## TaVO5 in Pmn21
PET-OMAD-S+D3(BJ) (machine-learned potential) results
remark: without LO-TO splitting
ω_max(Γ): 1006 1/cm

## Cd in Fm-3m
PBEsol+D3(BJ) results
K_0: 74 GPa
measured: Cd (P63/mmc): bulk modulus 47.1 GPa

## h-BN in No. 194, uniaxial strain ε = -1.5% along [1-100]
PBE0@PBE results
calculated VBM–CBM gap: 5.60 eV
measured: unstrained BN (hexagonal, P63/mmc): band gap 6.0 eV

## SiGe in P3m1
HSE06@PBE results
calculated VBM–CBM gap: 1.12 eV
measured: Si0.5Ge0.5 (alloy, amorphous): optical gap 1.45 eV (film, hydrogenated a-Si,Ge:H, about 50 at.% Ge, glow discharge, Tauc plot)

## TiMoN2 in No. 164
MACE-MPA-0 (machine-learned potential) results
lowest ω_opt(Γ) (< 0 if imaginary): 168.6 1/cm

## Zn5S3SeTe in No. 44, -1% equibiaxial strain in (001)
hybrid DFT (HSE06) results
calculated VBM–CBM gap: 2.04 eV

## Sc2Ti2O7 in No. 12, +0.75% equibiaxial strain in (010)
DFT (r2SCAN) results
E_strained − E_unstrained: 0.866 meV atom⁻¹
average of the two in-plane principal stresses (tension taken as positive): 1.667 GPa

## HfS2, atomically thin sheet, same cell size and shape as HfSe2
DFT (PBE) results
calculated smallest direct gap: 2.119 eV

## ordered Ga0.5In0.5N in No. 187
DFT (PBE) results
formation enthalpy: 0.00 eV per atom

## NbW2CN2 in No. 5, [100]–[010] shear strain: +0.75%
DFT (PBEsol) results
calculated VBM–CBM gap: 0.00 eV

## LuIn3 in No. 221
PET-OMAD-S (machine-learned potential) results
G_VRH: 19.61 GPa
Young's modulus (Voigt–Reuss–Hill average): 53.29 GPa
C11: 80.60 GPa
C12: 53.88 GPa
C44: 25.37 GPa
polycrystalline Poisson's ratio ν (Hill average): 0.358

## AuO2 in No. 63
PBE+D3(BJ) results
mass density: 8.971 g/cm^3
mean nearest-neighbour (NN) spacing: 1.980 Å
a: 3.035 Å
unit-cell parameter b: 10.81 Å
unit-cell parameter c: 5.167 Å
mean distance d_avg of the 4 nearest atoms from the Au site: 1.981 Å

## HfB2 in No. 191, same cell size and shape as TaB2
DFT (PBE) results
lowest ω_opt(Γ) (< 0 if imaginary): 497.9 1/cm

## Ti3Cr3Al2C4 in No. 164, same cell size and shape as Ti3Ta3Al2C4
DFT (r2SCAN) results
magnetization M: 0.53 μ_B/atom

## beta-quartz BeF2
DFT (PBE) results
remark: doubtful: it includes the strain energy of another functional's geometry
energy relative to the P3121 phase: 0.42 meV atom⁻¹

## body-centered cubic Ta
DFT (r2SCAN) results
N(E) within ~0.2 eV of E_F: 1.256 states/eV per atom
mean carrier speed at the Fermi energy: 6.175 10⁵ m/s
ħω_p (directional average): 8.852 eV
direction-averaged ρλ: 4.332 10⁻¹⁶ Ω m²
measured: plasma energy 6.2 eV

## ordered Ge0.5Si0.5O2 in No. 109, uniaxial [110] strain of +1%, laterally clamped
revPBE+D3(BJ) results
electron effective mass m*: 0.33 m_0

## γ-Ge3N4
DFT (PBE) results
G_VRH: 158.1 GPa
Young's modulus (Voigt–Reuss–Hill average): 379.7 GPa
C11: 346.6 GPa
C12: 144.2 GPa
C44: 213.2 GPa
measured: shear modulus 188 GPa (laser ultrasonics)

## D022 Mn3Ga, uniaxial strain ε = +3% along [100]
DFT (PBEsol) results
N(E) within ~0.2 eV of E_F: 0.825 states/eV per atom
mean carrier speed at the Fermi energy: 2.843 10⁵ m/s
degree of spin polarisation around E_F: -47.14 %
highest spin magnetic moment among all atomic sites: 2.484 Bohr magnetons
E_strained − E_unstrained: 1.788 meV atom⁻¹
uniaxial normal stress (compression negative): 2.060 GPa
measured: unstrained Mn3Ga (I4/mmm): ordered moment 3 μB (powder, for Mn, neutron diffraction)

## Mo2CoNiP2 in No. 189, [0001]–[1-100] shear strain: +4.5%
DFT (PBE) results
remark: doubtful: the average over energy may be far from the value at the Fermi level itself, and can even change the other way
N(E) within ~0.4 eV of E_F: 0.637 states/eV per atom

## KAsCO in R3m
DFT (PBEsol) results
electron effective mass m*: 0.67 m_0

## ZrNbO4 in No. 123, uniaxial strain ε = +0.8% along [001]
DFT-LDA results
N(E) within ~0.2 eV of E_F: 0.749 states/eV per atom
E_strained − E_unstrained: 0.918 meV atom⁻¹
uniaxial normal stress (compression negative): 3.568 GPa

## TaNbCo4 in F-43m, spins ferromagnetic
DFT (PBE) results
N(E) within ~0.2 eV of E_F: 1.510 states/eV per atom
degree of spin polarisation around E_F: -6.17 %
highest spin magnetic moment among all atomic sites: 0.153 Bohr magnetons

## Nb4W2C3 in No. 12
PET-OMAD-S (machine-learned potential) results
K_0: 227 GPa